Simulation summary

[HSE06] ZnAu2GeO4 (space group I-42d, no. 122): net spin moment = 0.00 μB/atom
[PBEsol] NaMg11Hf11TiB48 (space group P6/mmm, no. 191): volume = 9.7 Å³/atom
[r²SCAN+rVV10] CdZn2Sn3N6(110) surface (space group I-42d, no. 122): specific surface energy = 1.80 J/m²
[r²SCAN+rVV10] KInS2 (space group P2_12_12_1, no. 19): rigidity modulus = 14 GPa, Young's modulus = 36 GPa
[r2SCAN] Cu2GaAlTe4 (space group I-4, no. 82): net spin moment = 0.00 μB/atom
[r2SCAN] SmRhIn (space group P-62m, no. 189): volume = 21.8 Å³/atom [measured: volume 21.57 Å³/atom (diffraction)]
[r²SCAN+rVV10] Li2SnF6 (space group P-31m, no. 162): volume = 10.5 Å³/atom
[HSE06+D3] Hg2ZnTe3 (space group Cc, no. 9): computed energy gap = 0.77 eV